HSE06@PBE predicts that Zn₈S₇Se (space group P3m1, #156) has a calculated VBM–CBM gap of 2.7 eV.
PBEsol gives Li₂ZrN₂ (space group P3̄m1, #164) (uniaxially strained by +1.5% along [112̄0]) a ΔE vs. the undeformed cell of 2.162 meV/atom and an axial stress under uniaxial loading (tensile positive) of 4.876 GPa.
PBE gives L12 Fe₃Ga (ferromagnetic) a volume of 12 Å^3/atom. In the lab, Fe3Ga (Pm-3m) shows a volume of 12.45 Å³/atom (diffraction).
PET-OMat-S (machine-learned potential) gives PtSSe (space group P1, #1) (remark: doubtful: it includes the strain energy of another functional's geometry) a ΔE vs. P3m1 order of -8.277 meV/atom.